Computed values

In the lab, SnS (Pnma) shows an electronic permittivity of 19 (single crystal, along b, 300 K, oscillator fit to polarised far-infrared reflectivity). orthorhombic SnS (space group Pnma) was studied in r²SCAN, where its ε_∞ equals 12.45.
Within the Bethe-Salpeter equation (on r2SCAN's bands), Lu4O5S (space group P-3m1) is found to have a BSE binding energy of the lowest singlet exciton of 0.299 eV.